Computed values

Crystal & Space group & Case & experiment & Functional & Remark & Result \\
\hline
Ga3AlP3As & No. 38 & - & - & PET-OMAD-S (machine-learned potential) & - & orientation-averaged phonon thermal conductivity at room temperature 34.86 W/m-K; mean κ_lat of the monoisotopic crystal at room temperature 35.88 W/m-K \\
ordered In0.5Ga0.5P & No. 115 & m/n superlattice, m = 2, n = 2 & - & r2SCAN & - & orientation-averaged phonon thermal conductivity at room temperature 37.67 W/m-K; phonon thermal conductivity κph in the plane normal to c at room temperature 41.14 W/m-K; κL along the c axis at room temperature 30.73 W/m-K; mean κ_lat of the monoisotopic crystal at room temperature 38.73 W/m-K \\
Cd2HgTe3 & No. 115 & - & - & PET-OMat-S (machine-learned potential) & - & orientation-averaged phonon thermal conductivity at room temperature 1.501 W/m-K; phonon thermal conductivity κph in the plane normal to c at room temperature 1.586 W/m-K; κL along the c axis at room temperature 1.332 W/m-K; mean κ_lat of the monoisotopic crystal at room temperature 1.508 W/m-K \\
InGa5As6 & No. 115 & - & - & PET-MAD-S 1.6 (machine-learned potential) & - & orientation-averaged phonon thermal conductivity at room temperature 20.50 W/m-K; phonon thermal conductivity κph in the plane normal to c at room temperature 23.48 W/m-K; κL along the c axis at room temperature 14.55 W/m-K; mean κ_lat of the monoisotopic crystal at room temperature 20.79 W/m-K \\
Cu2GaAlO4 & No. 164 & at 8 GPa & - & PET-OMAD-S (machine-learned potential) & - & orientation-averaged phonon thermal conductivity at room temperature 29.75 W/m-K; phonon thermal conductivity κph in the plane normal to c at room temperature 31.51 W/m-K; κL along the c axis at room temperature 26.22 W/m-K; mean κ_lat of the monoisotopic crystal at room temperature 30.20 W/m-K \\
t-LaVO4 & - & - & - & r2SCAN & - & orientation-averaged phonon thermal conductivity at room temperature 8.036 W/m-K; phonon thermal conductivity κph in the plane normal to c at room temperature 7.162 W/m-K; κL along the c axis at room temperature 9.785 W/m-K; mean κ_lat of the monoisotopic crystal at room temperature 8.043 W/m-K \\
AlB2As3 & No. 156 & - & - & PET-OMat-S (machine-learned potential) & - & orientation-averaged phonon thermal conductivity at room temperature 64.23 W/m-K; phonon thermal conductivity κph in the plane normal to c at room temperature 75.11 W/m-K; κL along the c axis at room temperature 42.47 W/m-K; mean κ_lat of the monoisotopic crystal at room temperature 65.38 W/m-K \\
InAl2N3 & No. 164 & +3% uniaxial deformation along [1-100] & - & PET-OMat-S (machine-learned potential) & - & orientation-averaged phonon thermal conductivity at room temperature 6.188 W/m-K; phonon thermal conductivity κph in the plane normal to c at room temperature 6.418 W/m-K; κL along the c axis at room temperature 5.726 W/m-K; mean κ_lat of the monoisotopic crystal at room temperature 6.190 W/m-K \\
In2AlN3 & No. 156 & at 15 GPa & - & PET-OMAD-S (machine-learned potential) & - & orientation-averaged phonon thermal conductivity at room temperature 51.60 W/m-K; phonon thermal conductivity κph in the plane normal to c at room temperature 62.08 W/m-K; κL along the c axis at room temperature 30.64 W/m-K; mean κ_lat of the monoisotopic crystal at room temperature 51.85 W/m-K \\
rhombohedral KNbO3 & No. 160 & - & KNbO3 (orthorhombic, Amm2): thermal conductivity = 4 W/(m K) & PET-MAD-S 1.6 (machine-learned potential) & - & orientation-averaged phonon thermal conductivity at room temperature 8.110 W/m-K; phonon thermal conductivity κph in the plane normal to c at room temperature 8.259 W/m-K; κL along the c axis at room temperature 7.810 W/m-K; mean κ_lat of the monoisotopic crystal at room temperature 8.154 W/m-K \\
InGaZnO4 & R3m & -2% uniaxial strain along [0001] & - & PET-OMAD-S+D3(BJ) (machine-learned potential) & - & orientation-averaged phonon thermal conductivity at room temperature 16.52 W/m-K; phonon thermal conductivity κph in the plane normal to c at room temperature 19.94 W/m-K; κL along the c axis at room temperature 9.687 W/m-K; mean κ_lat of the monoisotopic crystal at room temperature 16.89 W/m-K \\
Pb3Ge4 & No. 166 & - & - & PBEsol & doubtful; metallic, and in good metals electrons carry most of the heat; the lattice part leaves out scattering by electrons, so may be too high & orientation-averaged phonon thermal conductivity at room temperature 4.315 W/m-K; phonon thermal conductivity κph in the plane normal to c at room temperature 4.792 W/m-K; κL along the c axis at room temperature 3.360 W/m-K; mean κ_lat of the monoisotopic crystal at room temperature 4.384 W/m-K \\
zinc blende MgSe & No. 216 & - & - & r2SCAN & - & orientation-averaged phonon thermal conductivity at room temperature 27.56 W/m-K; mean κ_lat of the monoisotopic crystal at room temperature 30.61 W/m-K \\
MgZrO3 & No. 155 & - & - & PET-OMAD-S (machine-learned potential) & - & orientation-averaged phonon thermal conductivity at room temperature 8.199 W/m-K; phonon thermal conductivity κph in the plane normal to c at room temperature 6.812 W/m-K; κL along the c axis at room temperature 10.97 W/m-K; mean κ_lat of the monoisotopic crystal at room temperature 8.281 W/m-K \\
B3N2P & I-4m2 & +1.5% biaxial strain in the (110) plane & - & r2SCAN & doubtful: two programs disagree under PBEsol & orientation-averaged phonon thermal conductivity at room temperature 139.2 W/m-K; phonon thermal conductivity κph in the plane normal to c at room temperature 157.6 W/m-K; mean κ_lat of the monoisotopic crystal at room temperature 152.1 W/m-K \\
Mg3CdSe4 & P-43m & - & - & r2SCAN & - & orientation-averaged phonon thermal conductivity at room temperature 9.337 W/m-K; mean κ_lat of the monoisotopic crystal at room temperature 9.780 W/m-K \\
Cu2MgSnSe4 & I-42m & - & - & PBEsol & doubtful & orientation-averaged phonon thermal conductivity at room temperature 4.454 W/m-K; phonon thermal conductivity κph in the plane normal to c at room temperature 4.718 W/m-K; κL along the c axis at room temperature 3.924 W/m-K; mean κ_lat of the monoisotopic crystal at room temperature 4.508 W/m-K \\
ordered Ba0.5Sr0.5Cl2 & No. 123 & - & - & r2SCAN & - & orientation-averaged phonon thermal conductivity at room temperature 2.019 W/m-K; phonon thermal conductivity κph in the plane normal to c at room temperature 2.113 W/m-K; κL along the c axis at room temperature 1.831 W/m-K; mean κ_lat of the monoisotopic crystal at room temperature 2.033 W/m-K \\
GaAl2P3 & No. 156 & -1.2% (0001) biaxial strain & - & PET-MAD-S 1.6+D3(BJ) (machine-learned potential) & - & orientation-averaged phonon thermal conductivity at room temperature 55.71 W/m-K; phonon thermal conductivity κph in the plane normal to c at room temperature 62.72 W/m-K; κL along the c axis at room temperature 41.71 W/m-K; mean κ_lat of the monoisotopic crystal at room temperature 57.24 W/m-K \\
AlB2N3 & Imm2 & - & - & PET-OMAD-S (machine-learned potential) & - & orientation-averaged phonon thermal conductivity at room temperature 131.4 W/m-K; mean κ_lat of the monoisotopic crystal at room temperature 138.7 W/m-K \\
Al5As4Sb & I-4m2 & +0.5% uniaxial strain along [001] & - & PET-OMat-S+D3(BJ) (machine-learned potential) & - & orientation-averaged phonon thermal conductivity at room temperature 32.42 W/m-K; phonon thermal conductivity κph in the plane normal to c at room temperature 38.62 W/m-K; mean κ_lat of the monoisotopic crystal at room temperature 32.62 W/m-K \\
half-Heusler TiCoSb & - & -1% uniaxial deformation along [110] & unstrained TiCoSb (F-43m): thermal conductivity = 19 W/(m K) (polycrystal, 295 K) & PET-OMAD-S (machine-learned potential) & - & orientation-averaged phonon thermal conductivity at room temperature 18.62 W/m-K; mean κ_lat of the monoisotopic crystal at room temperature 18.96 W/m-K \\
InGaPAs & No. 26 & - & - & PET-OMat-S (machine-learned potential) & - & orientation-averaged phonon thermal conductivity at room temperature 20.05 W/m-K; mean κ_lat of the monoisotopic crystal at room temperature 20.20 W/m-K \\
sphalerite-type CdSe & - & -2.4% uniaxial deformation along [111] & CdSe (hexagonal, P63mc): thermal conductivity = 6.9 W/(m K) (single crystal, along c, undoped); unstrained CdSe (hexagonal, P63mc): thermal conductivity = 0.09 W/(cm K); unstrained CdSe (hexagonal, point group 6mm, P63mc): thermal conductivity = 6.2 W/(m K) (single crystal, in the basal plane, 293 K) & PET-OMat-S (machine-learned potential) & - & orientation-averaged phonon thermal conductivity at room temperature 9.241 W/m-K; phonon thermal conductivity κph in the plane normal to c at room temperature 9.428 W/m-K; κL along the c axis at room temperature 8.867 W/m-K; mean κ_lat of the monoisotopic crystal at room temperature 9.521 W/m-K \\